Simulation summary

1. AuCuSn$_2$, (10$\bar{1}$0)-oriented film, thickness ≈ 7 Å, Sb substituted for the outermost Sn: DFT-PBEsol work function 4.9 eV
2. InW$_3$ in Fm$\bar{3}$m, cubic: DFT-PBE density 16.14 g/cm^3, mean NN distance 2.813 Å, lattice parameter along the a axis 6.497 Å, average distance between W and its 8 nearest neighbours 2.813 Å, average distance between In and its 8 nearest neighbours 2.813 Å
3. Nb$_2$TiMoS$_8$ in Pm, monoclinic: DFT-r2SCAN density 4.246 g/cm^3, mean NN distance 2.397 Å, lattice parameter along the a axis 6.157 Å, unit-cell parameter b 3.341 Å, unit-cell parameter c 11.14 Å, ∠(a, c) of the conventional cell 90.60 deg
4. LaNiBN in P4/nmm, (100) surface, 7.5 Å film: DFT-PBE mean NN distance 1.864 Å, extent of the slab's atomic coordinates along the surface normal 5.619 Å, minimum atomic pair distance r$_{min}$ 1.386 Å
5. zinc-blende ZnS in F-43m, (110) surface, 5.7 Å film: DFT (LDA) VBM depth below vacuum 6.2 eV; vs measured: ionisation energy = 7.5 eV ((110) face, photoemission)
6. ordered Sc$_{0.8}$Al$_{0.2}$N in R$\bar{3}$m, rhombohedral, substitutional Cd impurity at the Al site ($\mathrm{Cd_{Al}}$), 1 in every 4 substituted: MS2 (remark: doubtful: it includes the strain energy of another functional's geometry) substitution energy E$_{sub}$ 5.3 eV
7. ordered MoSe$_{0.5}$Te$_{1.5}$ in Pmn2$_1$, orthorhombic, freestanding sheet, 1 ML: rev-vdW-DF2 (remark: doubtful) VBM depth below vacuum 5.0 eV
8. ScGaO$_3$ in Cm, monoclinic, neutral interstitial Cu atom ($\mathrm{Cu_{i}}$), 30-atom supercell, elemental reference states: MACE-MPA-0 (machine-learned potential) formation enthalpy 3.1 eV
9. CdMnSSe in R3m: DFT (LDA) (remark: not the ground state) magnetization M 1.2 μB per atom
10. CrAlO$_2$Cl$_2$ in Pmm2, orthorhombic, freestanding sheet, 2 ML: DFT-r2SCAN maximum spin magnetic moment on a single atom 2.897 μB
11. ordered Ge$_{0.5}$SiSn$_{0.5}$C in P3m1, trigonal: DFT-PBEsol lattice parameter along the a axis 3.492 Å, unit-cell parameter c 17.60 Å
12. MgZn$_5$Te$_6$ in P1, triclinic, substitutional As impurity at the Te site ($\mathrm{As_{Te}}$) (site 6 of 6), 1 in every 12 substituted: DFT-PBEsol (remark: doubtful) substitution energy E$_{sub}$ 1.3 eV